| Formula | Space group | Case | Functional | Result | observed |
|---|---|---|---|---|---|
| Zn6Te5O | Pm | - | SevenNet-0 (machine-learned potential) | lowest optical phonon frequency at Γ (imaginary shown as negative) -149.3 cm-1 | - |
| Al5P3As2 | Imm2 | - | r2SCAN | lowest optical phonon frequency at Γ (imaginary shown as negative) 92.57 cm-1; average lattice thermal conductivity at 300 K 42.74 W m⁻¹ K⁻¹; κ_l,avg (300 K, no isotope scattering) 42.74 W m⁻¹ K⁻¹ | - |
| BeCd2S2Se | Imm2 | - | r2SCAN | lowest optical phonon frequency at Γ (imaginary shown as negative) 45.90 cm-1; average high-frequency dielectric constant 5.659; zero-frequency electronic refractive index (directional average) 2.379 | - |
| BaNi3 | R-3m | -1% uniaxial strain along [0001] | PET-OMat-S (machine-learned potential) | lowest optical phonon frequency at Γ (imaginary shown as negative) 50.50 cm-1 | - |
| LuLi2GaS4 | I-4 | - | r2SCAN | lowest optical phonon frequency at Γ (imaginary shown as negative) 91.62 cm-1 | - |
| ordered Mg0.4Zn0.6O | I-4m2 | -1% biaxial strain in the (001) plane | PBEsol | lowest optical phonon frequency at Γ (imaginary shown as negative) 71.60 cm-1; average lattice thermal conductivity at 300 K 27.73 W m⁻¹ K⁻¹; κ_L (⊥ c, 300 K) 32.46 W m⁻¹ K⁻¹; κ_l,avg (300 K, no isotope scattering) 29.74 W m⁻¹ K⁻¹ | - |
| cubic perovskite BaMoO3 | Pm-3m | +3.6% biaxial strain in the (001) plane | HSE06 | lowest optical phonon frequency at Γ (imaginary shown as negative) 125.2 cm-1 | - |
| NaSbTe2 | R-3m | - | r2SCAN | lowest optical phonon frequency at Γ (imaginary shown as negative) 60.56 cm-1; c-axis lattice thermal conductivity at 300 K 0.652 W m⁻¹ K⁻¹ | NaSbTe2 (alloy, Fm-3m): thermal conductivity = 0.75 W/(m K) (300 K) |
| LiSrP | R-3m | - | PET-OMat-S (machine-learned potential) | lowest optical phonon frequency at Γ (imaginary shown as negative) 52.69 cm-1; average lattice thermal conductivity at 300 K 4.734 W m⁻¹ K⁻¹; κ_L (⊥ c, 300 K) 5.681 W m⁻¹ K⁻¹; c-axis lattice thermal conductivity at 300 K 2.840 W m⁻¹ K⁻¹; κ_l,avg (300 K, no isotope scattering) 4.762 W m⁻¹ K⁻¹ | - |
| InAl3NSb3 | R3m | - | HSE06 | lowest optical phonon frequency at Γ (imaginary shown as negative) 52.73 cm-1 | - |
| Nb3MoRu2 | P4/mmm | - | PBEsol | lowest optical phonon frequency at Γ (imaginary shown as negative) 89.50 cm-1 | - |
| WCuNi2 | I-4m2 | - | PET-OMat-S (machine-learned potential) | lowest optical phonon frequency at Γ (imaginary shown as negative) 163.1 cm-1 | - |
| ordered Si0.125Ge0.875 | P-4m2 | - | LDA | lowest optical phonon frequency at Γ (imaginary shown as negative) 68.69 cm-1 | - |
| ordered Nb0.5Ta0.5Al5 | P312 | - | PBEsol | lowest optical phonon frequency at Γ (imaginary shown as negative) 114.8 cm-1; phonon-induced electrical resistivity parallel to the basal plane at 300 K 64.64 μΩ·cm; phonon-limited electrical resistivity ρ_c at 300 K 51.38 μΩ·cm; electron-phonon coupling parameter 0.777; electronic mean free path at T = 300 K 3.572 nm | - |
| ZrTaZn4 | F-43m | - | HSE06 | lowest optical phonon frequency at Γ (imaginary shown as negative) 91.66 cm-1 | - |
| Co2Zn2Ge | P-3m1 | -0.8% uniaxial strain along [11-20] | HSE06 | lowest optical phonon frequency at Γ (imaginary shown as negative) 118.4 cm-1 | - |
| ordered HgSe0.5Te0.5 | R3m | - | Stillinger-Weber (force field) | lowest optical phonon frequency at Γ (imaginary shown as negative) 27.94 cm-1 | - |
| Zr2AuAs4 | P-4m2 | on the lattice of Zr2CuAs4 | PBEsol | lowest optical phonon frequency at Γ (imaginary shown as negative) 68.60 cm-1 | - |
| Sc2In2GaN5 | R-3m | - | MACE-MPA-0 (machine-learned potential) | lowest optical phonon frequency at Γ (imaginary shown as negative) 65.05 cm-1 | - |
| CuNO3 (copper(I) nitrate) | R-3c | - | SevenNet-l3i5 (machine-learned potential) | lowest optical phonon frequency at Γ (imaginary shown as negative) -56.42 cm-1 | - |
| IBrCl2 | P-1 | at 8 GPa | HSE06+D3 | lowest optical phonon frequency at Γ (imaginary shown as negative) 61.46 cm-1 | - |
| Sc2PbSb | R-3m | - | HSE06 | lowest optical phonon frequency at Γ (imaginary shown as negative) 87.60 cm-1 | - |
| Sn2PtSe6 | P-31m | +1.5% biaxial strain in the (0001) plane, other dimensions held | rVV10 | lowest optical phonon frequency at Γ (imaginary shown as negative) 48.05 cm-1 | - |
| Ag2AlF5 | Immm | - | PET-MAD-S 1.6 (machine-learned potential) | lowest optical phonon frequency at Γ (imaginary shown as negative) 80.14 cm-1 | - |
| Ir4RhAl5 | P4/m | - | PBEsol | lowest optical phonon frequency at Γ (imaginary shown as negative) 107.7 cm-1; phonon-induced electrical resistivity parallel to the basal plane at 300 K 5.455 μΩ·cm; phonon-limited electrical resistivity ρ_c at 300 K 6.376 μΩ·cm; electron-phonon coupling parameter 0.130; electronic mean free path at T = 300 K 65.56 nm | - |
| LaLuSe3 | Pnma | - | r2SCAN+D3(BJ)-ATM | lowest optical phonon frequency at Γ (imaginary shown as negative) 28.85 cm-1; average high-frequency dielectric constant 7.292; zero-frequency electronic refractive index (directional average) 2.700 | - |
| BaCa2Y | P4/mmm | - | HSE03 | lowest optical phonon frequency at Γ (imaginary shown as negative) 54.10 cm-1 | - |
| Hf3GeSn2 | P3m1 | - | HSE06 | lowest optical phonon frequency at Γ (imaginary shown as negative) 18.92 cm-1 | - |
| SnHgS2 | P-3m1 | - | r2SCAN | lowest optical phonon frequency at Γ (imaginary shown as negative) 16.07 cm-1 | - |
| TaNbCo | Fmmm | - | PBEsol | lowest optical phonon frequency at Γ (imaginary shown as negative) 111.3 cm-1; electron-phonon coupling parameter 0.454; electronic mean free path at T = 300 K 3.426 nm | - |
| ordered Sn0.125Ge0.75Si0.125 | P3m1 | at 1 GPa | GFN1-xTB (tight binding) | lowest optical phonon frequency at Γ (imaginary shown as negative) 29.86 cm-1 | - |
| ordered Si0.75Ge0.25O2 | Pmmm | - | PET-OMAD-S (machine-learned potential) | lowest optical phonon frequency at Γ (imaginary shown as negative) 176.0 cm-1 | - |